Within HSE06, O on As's site in zinc-blende AlAs (F-43m) (charge +1, O relaxed off the site) is found to have an on-site force constant of O (softest direction) of 5.7 eV/Å², an on-site force constant of O (intermediate direction) of 10.5 eV/Å² and an on-site force constant of O (stiffest direction) of 10.5 eV/Å². Within LDA, wurtzite AlN co-doped with Mg (16.7% of cation sites) and Hf (16.7% of cation sites) ((0001) film at -2% biaxial strain, one quasi-random Al32Mg8Hf8N48 cell, single domain) (remark: not checked against measurements) is found to have an elastic constant C11 of 324 GPa, an elastic constant C12 of 158 GPa, an elastic constant C13 of 128 GPa, an elastic constant C33 of 272 GPa and an elastic constant C44 of 82 GPa. Within HSE06 on r2SCAN geometries, a Zn atom (bonded to 4 O; 3.64 Å from the defect) at an O vacancy holding two H (charge 0; as two H on metals; the missing O was bonded to 3 In and 1 Zn; nearest metals Zn at 1.9 Å, In at 2.2 Å, In at 2.2 Å, In at 2.3 Å and Zn at 3.0 Å) in amorphous form of InGaZnO<sub>4</sub> (remark: such values missed their lab check; a learned potential made the glass) is found to have a quadrupole coupling C_Q of ⁶⁷Zn of 48.9 MHz. A suspended 1.52 nm diameter [110]-oriented nanowire of RuAl (Pm-3m) (58 atoms per repeat, as Al29Ru29, 300 K, current along the wire, by projection on atomic spheres) was studied in r²SCAN (remark: magnetic here, unlike the bulk, perhaps spuriously; functionals differ widely on its moments; the k-mesh may miscount a channel), where its share of the ballistic conductance (on the undercoordinated atoms) equals 55.0 %. the aqueous cleavage of the Ga-O bond of Ga(OH)2(H2O)-OZn(OH)(H2O)2 (a cluster model of an oxide of In, Ga, Zn or Sn, such as IGZO or ITO) by water (3 further explicit waters, in pure water, hydrolysis) was studied in PBE0-D3(BJ)/SMD//B3LYP-D4 (remark: this method missed its lab check; includes the metal's uptake of water; the metal may hold too few waters; forms with a further bridge, which can be much lower, were left out), where its Gibbs energy of the reactant complex relative to the separated reactants (25 °C) equals -11.2 kJ/mol, its Gibbs energy of the transition state relative to the separated reactants (Ga-O breaks, 25 °C) equals 39.4 kJ/mol and its Gibbs energy of the product complex relative to the separated reactants (25 °C) equals -8.7 kJ/mol. Within rev-vdW-DF2, CHC(CF3)O adsorbed on Ir(111) (remark: this method missed its lab check) is found to have a formation energy (against CH4(g), H2O(g), HF(g) and H2(g)) of 4.53 eV. Within r2SCAN ΔSCF on r2SCAN+rVV10 geometries, a Br atom (bonded to Si; Br-Si 2.40 Å; one of 2 alike) of intact adsorbed SiBr4 on amorphous Al2O3 with 7.2 OH per nm² (coverage 0.90 per nm²) (remark: its lab check passed, but had no case like this; one small patch, and a learned potential made the glass; the surface is metastable, as it has a lower form; at best metastable, as a reacted form is lower) is found to have a core-level Br 3d5/2 binding energy (from the vacuum level of the adsorbate-free surface, calibrated to one measured line) of 73.88 eV. anatase TiO2 with 2 Sc for Ti and 2 Cl for O in 8 formula units (lowest arrangement found, stress-free, space group P1, the ideal anatase cell's axes a ≤ b) was studied in r2SCAN+rVV10 (remark: this method missed its lab check), where its soft-mode frequency along a equals 66 cm-1, its soft-mode frequency along b equals 147 cm-1, its soft-mode frequency along c equals 318 cm-1, its soft-mode share of the ionic permittivity along a equals 0.13, its soft-mode share of the ionic permittivity along b equals 0.27 and its soft-mode share of the ionic permittivity along c equals 0.21. Sn on Ga's site next to a vacancy of N in wurtzite GaN (P63mc) (charge 0, atom: Sn with 3 N at 2.11 to 2.17 Å, part of the defect) was studied in PBEsol ΔSCF on r2SCAN geometries (remark: such values missed their lab check, which had only other elements), where its core-level Sn 3d binding-energy shift (relative to Sn on Ga's site at charge +1) equals -1.23 eV. the gas-phase dissociation HfCl3(NHMe) → HfCl3 + NHMe was studied in ωB97M-V//ωB97X-D3(BJ) (remark: not checked against measurements), where its bond dissociation energy at 0 K equals 4.42 eV. Within r²SCAN, BaPd<sub>2</sub>P<sub>4</sub> (I4/mmm) is found to have a lattice constant a of 6.844 Å and a lattice constant c of 5.963 Å. When it is measured, a = 6.831, c = 5.936 Å (single crystal, single-crystal X-ray diffraction). Brittle cleavage along a (0001) sheet of Zn solutes occupying Co lattice sites in Co (P6<sub>3</sub>/mmc) (4.78 Zn per nm² or 1 per 4 primitive cells of the plane, neutral cell, cut between atomic planes 1.98 Å apart, with Zn on the relaxed surface after cleaving) was studied in GGA-PBEsol, where its Bader charge of Zn equals 0.11 e, its shortest Zn-Co distance equals 2.483 Å, its height of Zn above the outermost host atom equals 0.35 Å and its magnetic moment of Zn equals 0.07 μB. An F atom (bonded to C, and to Ti of the surface; one of 2 alike) of intact adsorbed hexafluorobutadiene on pristine TiN(100) (coverage 0.86 per nm²) was studied in r2SCAN+rVV10 (remark: partly dissociated, with a bond stretched by over 18%; at best metastable, as a reacted form is lower), where its bond length F-C equals 1.56 Å, its bond length F-Ti (to the surface) equals 2.19 Å and its height above the adsorbate-free surface's top heavy atom equals 2.0 Å. Within optB86b-vdW, a parallel InSe homobilayer undergoing a sliding-induced stacking transition from AbbA BccB to AbbA CaaC (under a vertical pressure of 2 GPa, sites lettered from the bottom, anions in capitals) (remark: not checked against measurements) is found to have a lattice constant (fixed at the lone layer's) of 4.022 Å, a change in the electrostatic potential step (vacuum above minus below) of 29.6 mV, a switchable 2D polarization (half the magnitude of the change in the vertical dipole per area) of 0.131 pC/m, a 2D elastic constant C11 of one layer of 52.7 N/m and a 2D elastic constant C12 of one layer of 14.4 N/m. Within r2SCAN+rVV10, Si<sub>2</sub>H<sub>6</sub> on the 2×1 Si(100) surface, each dimer half OH- and half H-terminated, with the OH ends all on one side of the row (coverage 0.85 per nm², intact) (remark: at best metastable, as a reacted form is lower in r2SCAN+rVV10) is found to have a vacuum level shift on adsorption of 0.11 eV. Within r²SCAN, MoSi<sub>2</sub> (I4/mmm) (C11b structure, under a constant hydrostatic tension of 2 GPa, in tension along [100], other stresses relaxed, stress and strain counted from the hydrostatic state) (remark: past the first instability in r2SCAN) is found to have a strain enthalpy (at 15% tensile strain) of 271.2 meV/atom, a strain enthalpy (at 16.6% tensile strain) of 319.9 meV/atom, a strain enthalpy (at 17.5% tensile strain) of 349.3 meV/atom, a strain enthalpy (at 18.1% tensile strain) of 368.2 meV/atom, a strain enthalpy (at 18.8% tensile strain) of 386.5 meV/atom and a strain enthalpy (at 20% tensile strain) of 419.9 meV/atom. Within DD-r2SCAN, Cr on In's site in bixbyite In2O3 (Ia-3) (in its lowest form at each charge) (remark: its two charges lie on unlike sites or axes; not checked against measurements) is found to have a transition level above valence band (+1/0) of 1.42 eV, a pressure coefficient of the transition level's height above the valence band (+1/0) of 12 meV/GPa and a pressure coefficient of the transition level's depth below the conduction band (+1/0) of 24 meV/GPa. the Σ77 (8-23)[11-2] symmetric tilt grain boundary in CsCl-type RhAl was studied in PBEsol + Landauer transport (remark: the same calculation in r2SCAN missed its lab check on pure metals' clean boundaries), where its specific resistance equals 2.72 fΩ m², its mean electron reflection probability equals 55.1 % and its Landauer conductance per area equals 0.2027 ×10¹⁵ S/m². gaseous HfCp2(OH)2 (name: bis(cyclopentadienyl)dihydroxohafnium) was studied in ωB97X-D3(BJ), where its O-Hf-O angle equals 102 degrees. Within rev-vdW-DF2, an AbbA BccB-stacked parallel GaSe bilayer (sites lettered from the bottom, anions in capitals, in an applied vertical field D/ε0, positive upward, atoms held fixed, steps are vacuum above minus below, without the applied field's own drop) (remark: not checked against measurements) is found to have an electrostatic potential step at 2 V/nm of 2723.4 mV. gaseous In(OSiH3)⁻ (doublet, anion of: (siloxo)indium) was studied in ωB97X-D3(BJ), where its Hirshfeld charge on the In atom equals -0.36 e, its Hirshfeld charge on the siloxo ligand equals -0.64 e, its Hirshfeld spin population on the In atom equals 0.91 and its Hirshfeld spin population on the siloxo ligand equals 0.09. Within HSE06, interstitial W in GeSi3 (P-4m2) (an ordered alloy) (remark: a lower state may be missing; spin-orbit coupling matters here, and is left out; less sure for a partly filled d or f shell; this method missed its lab check) is found to have a transition level above valence band (+1/0) of 0.34 eV and a transition level below conduction band (+1/0) of 0.58 eV. F on O's site in amorphous In-Ga-Zn oxide (In:Ga:Zn = 3:2:1) (at an O site originally bonded to Ga at 2.00 Å, In at 2.15 Å, In at 2.17 Å, In at 2.23 Å) was studied in r²SCAN (remark: a learned potential made the glass; not checked against measurements; one site in one model; includes a lasting rearrangement of the glass), where its transition level below conduction band (+1/-1) equals -0.84 eV. an interstitially incorporated O<sub>2</sub> molecule in amorphous gallium-zinc oxide (Ga:Zn molar ratio of 2:1) (at a site beside a void where it rests at charge 0 as a triplet O2 molecule, with O bonded to Zn at 2.44 Å, and O bonded to no metal, Fermi level at the conduction band minimum, against O2 gas) was studied in r²SCAN (remark: a learned potential made the glass; not checked against measurements, and a related check on crystals missed; without dispersion; one site in one model), where its formation energy (charge 0) equals 0.29 eV, its formation energy (charge -1) equals -0.32 eV and its formation energy (charge -2) equals -0.81 eV.